Simulation summary

## cubic Laves phase LaRu2
PBEsol results
ρ: 10.32 g/cm3
average distance from each atom to its closest neighbor: 2.841 Å
lattice parameter a: 7.599 Å
⟨d⟩ from the Ru site to its 6 NNs: 2.687 Å
measured: a = 7.71 Å (diffraction)

## Cs2RbBiCl6 (Fm-3m)
r2SCAN results
ρ: 3.330 g/cm3
average distance from each atom to its closest neighbor: 3.015 Å
lattice parameter a: 11.55 Å
⟨d⟩ from the Rb site to its 6 NNs: 3.077 Å

## Sr2SeO (P4/mmm)
PBEsol results
ρ: 4.610 g/cm3
average distance from each atom to its closest neighbor: 2.896 Å
avg. distance from O to its 6 NNs: 2.898 Å
avg. distance from Se to its 6 NNs: 2.898 Å

## cesium bismuthide (Fm-3m)
r2SCAN results
remark: doubtful
ρ: 4.897 g/cm3
measured: density = 4.92 g/cm³ (β)

## ordered Sr0.5Ca0.5F2 (P4/mmm)
PBEsol results
ρ: 3.850 g/cm3
average distance from each atom to its closest neighbor: 2.400 Å
avg. distance from Ca to its 8 NNs: 2.386 Å
avg. distance from Sr to its 8 NNs: 2.466 Å

## BiScInN3 (bismuth scandium indium nitride) (I4mm)
r2SCAN results
ρ: 8.084 g/cm3
average distance from each atom to its closest neighbor: 2.253 Å

## Ga4PN3 (P-43m)
PBEsol results
ρ: 5.479 g/cm3
average distance from each atom to its closest neighbor: 2.032 Å
lattice parameter a: 4.742 Å
avg. distance from P to its 4 NNs: 2.213 Å
avg. distance from N to its 4 NNs: 2.006 Å

## chalcopyrite silver aluminum telluride
PBEsol results
ρ: 5.414 g/cm3
average distance from each atom to its closest neighbor: 2.662 Å
lattice parameter a: 6.284 Å
c-axis lattice parameter: 12.12 Å
avg. distance from Al to its 4 NNs: 2.634 Å
measured: a = 6.309, c = 11.85 Å (chalcopyrite, 298 K)

## antifluorite sodium selenide, -1.5% axial strain in the [001] direction
PBEsol results
ρ: 2.694 g/cm3
average distance from each atom to its closest neighbor: 2.925 Å
distance from sodium to the closest atom in its first coordination shell: 2.925 Å
distance from Na to its farthest first-shell neighbor: 2.925 Å
average strain perpendicular to the loading direction: 0.378 %
measured: unstrained Na2Se (Fm-3m): density = 2.625 g/cm³ (283 K)

## OsO2 (P42/mnm)
r2SCAN results
ρ: 11.44 g/cm3
measured: density = 11.4 g/cm³ (rutile)

## NbMoHfC (P-6m2)
PBEsol results
ρ: 10.39 g/cm3
average distance from each atom to its closest neighbor: 2.361 Å
lattice parameter a: 3.082 Å
c-axis lattice parameter: 14.74 Å
⟨d⟩ from the Hf site to its 12 NNs: 3.075 Å

## MoNbAlC (molybdenum niobium aluminum carbide) (P-6m2)
PBEsol results
ρ: 6.910 g/cm3
average distance from each atom to its closest neighbor: 2.294 Å
lattice parameter a: 3.055 Å
c-axis lattice parameter: 13.55 Å
⟨d⟩ from the Mo site to its 3 NNs: 2.100 Å